Calculated properties

TlSi2P3 (P-4m2) by r2SCAN+rVV10 => E_form 0.0 eV/atom
RbNaMg2H6 (Fm-3m) by r²SCAN => ionisation energy of a hydrogen-like donor 14.33 meV, effective Bohr radius of a hydrogenic donor 21.4 Å, effective static dielectric constant seen by a point charge 23.7
PbSnF8 (Cmmm) by r2SCAN+rVV10 => magnetic moment 0.0 μB/atom
LaIr2B2C (I4/mmm), compare: mixture by BEEF-vdW against the same mixture => ΔE vs. competing-phase mixture (BEEF-vdW) 44 meV atom⁻¹
MgNi2 (Fd-3m) by r²SCAN => computed VBM–CBM gap 0.0 eV
Ba2ZnAsN (P21/m) by r²SCAN => volumetric mass density 5.45 g/cm3, energy relative to competing phases -38 meV atom⁻¹, cohesive energy of the solid 3.58 eV/atom
OV⁰ in strained 3C-SiC (3 side C atoms, ε = (−0.5, −0.5, +0.5)%) by ΔSCF r2SCAN => 0–0 transition energy 1.057 eV
LiTl3Cl6 (R-3) by HSE => computed minimum direct band gap 3.11 eV
LaCoC (Cmcm) by r2SCAN+rVV10 => mean atomic volume 18 Å^3/atom
Ni3P (Pm-3m) by GGA-PBE => mean atomic volume 11 Å^3/atom [experiment: Ni3P (I-4): volume 10.98 Å³/atom (diffraction)]
LiOH (P-3m1) by HSE => computed minimum direct band gap 5.87 eV
positive charge carrier (hole) in MgO by HSE with exact exchange tuned to Koopmans' condition for each design => energy gain upon self-trapping 0.338 eV, polaron hopping barrier 0.0845 eV, optical trap depth E_opt 1.71 eV, residual energy E_res once the hole has left 0.000 eV
bixbyite indium oxide (Ia-3) by DD-r2SCANH with spin-orbit coupling => DD-r2SCANH minimum direct gap minus fundamental gap 0.00 eV
Hg2CrO5 (P21/m) by r2SCAN+U => mean atomic volume 16 Å^3/atom
orthorhombic silver aluminate by r2SCAN+rVV10, averaged at 300 K => average hole effective mass 3.19 m_e
K3Cu3Se2S (Cmcm) by r2SCAN+rVV10 => mean atomic volume 28 Å^3/atom